DFT results

Q: What does HSE06 give for chalcopyrite AgAlS2?
A: The V/N is 21.4 Å3/atom.
Experimentally, it has a volume of 20.80 Å³/atom (diffraction).

Task: estimate the r2SCAN result for B3P2Sb (P3m1, trigonal).
Answer: arithmetic mean of the Voigt and Reuss shear moduli 126.1 GPa, aggregate Young's modulus Y (VRH) 290.7 GPa, C11 310.7 GPa, C12 58.61 GPa, C13 39.38 GPa and C33 361.2 GPa

Task: estimate the PET-OMAD-S (machine-learned potential) result for Ca4PSbBr2 (P2/m, monoclinic).
Answer: K0 33 GPa

Task: estimate the r2SCAN result for rock-salt ScN (Fm-3m) (+1.5% biaxial strain in the (110) plane).
Answer: E_strain 7.768 meV/atom and average in-plane stress (σxx + σyy)/2 (tensile > 0) 7.121 GPa

Q: What does PBEsol give for NaRbSe (P4/nmm, tetragonal)?
A: The V/N is 33.2 Å3/atom.

Task: estimate the r2SCAN-L result for BaMgPd2Al2 (P-3m1, trigonal).
Answer: formation energy -0.64 eV/atom

Task: estimate the PBEsol result for Sc3C (P6_3/mcm, hexagonal) (remark: without LO-TO splitting).
Answer: highest optical phonon frequency at Γ 676 cm-1

Task: estimate the MACE-MPA-0 (machine-learned potential) result for tetrataenite (NiFe) (uniaxial strain ∥ [100]: -3%).
Answer: min. optical phonon freq. at Γ (imag. as negative) 170.7 cm-1